Simulation summary

Compound & Space group & Theory & Remark & Result & observed \\
\hline
Pb$_{3}$GeS$_{4}$ & P2$_{1}$3 & r2SCAN+rVV10 & - & ε$_{s}$ 39.8 & - \\
ordered In$_{0.5}$Al$_{0.5}$P & Pmc2$_{1}$ & DFT (r2SCAN) & - & cell volume per atom 23.0 Å³/atom & - \\
LiBi$_{2}$ & I4/mmm & DFT (r2SCAN) & - & lowest of the three principal plasma energies 4.60 eV; α$_{sol}$ (flat surface) 20 %; plasmonic quality factor −ε$_{1}$/ε$_{2}$ at 250 nm 0.03; optical reflectivity at a wavelength of 250 nm 32 %; visible light transmission (VLT) at 10 nm film thickness 37 %; difference in %R between polarizations (λ = 250 nm) 24 points & - \\
PtCdIn & I4/mmm & DFT-PBE & - & theoretical E$_{g}$ 0.00 eV & - \\
InGaUO6 & P312 & DFT (r2SCAN) & - & total magnetic moment per atom 0.00 μB per atom & - \\
LuZrO$_{3}$I & C2/m & DFT (r2SCAN) & - & ε$_{s}$ 14.2 & - \\
Rb$_{2}$NaAs & Cmcm & hybrid DFT (HSE06) & - & formation energy -0.35 eV/atom & - \\
skutterudite LaOs$_{4}$As$_{12}$ & - & PBEsol, quasi-harmonic to first order & - & average linear thermal expansion coefficient from 300 to 1000 K calculated with PBEsol 8.2 ppm/°C; α$_{L}$ (directional mean, 300 K, PBEsol) 7.7 ppm/°C; average Grüneisen parameter at room temperature (PBEsol) 1.55; isochoric thermal pressure coefficient at room temperature calculated with the PBEsol functional 3.30 MPa/K & - \\
wurtzite Ge$_{0.5}$Si$_{0.5}$ & P6$_{3}$mc & r2SCAN+rVV10 & - & average electron effective mass 0.27 mₑ & - \\
BaTl$_{2}$ & P6$_{3}$/mmc & DFT (r2SCAN) & - & total magnetic moment per atom 0.00 μB per atom & - \\
YBeAl$_{3}$ & I4mm & DFT (r2SCAN) & - & formation energy -0.34 eV/atom & - \\
ThTc$_{3}$C & Pm$\bar{3}$m & DFT-PBEsol & - & formation energy -0.07 eV/atom & - \\
LiAl$_{2}$ & I4/mmm & DFT-PBEsol & - & 300 K nanowire resistivity for a square cross section 8 nm on a side 11.5 μΩ cm & - \\
Li$_{4}$Cu$_{3}$Ti$_{2}$O$_{9}$ & C2/m & DFT (r2SCAN) & the magnetic order is undecided & total magnetic moment per atom 0.06 μB per atom & - \\
HCN & Imm2 & hybrid DFT (HSE06) & - & theoretical lowest direct bandgap 8.58 eV & - \\
mercury(II) metavanadate & P$\bar{1}$ & r2SCAN+rVV10 & - & cell volume per atom 12.9 Å³/atom & HgV2O6 (Pbca): volume 11.69 Å³/atom (293 K, diffraction) \\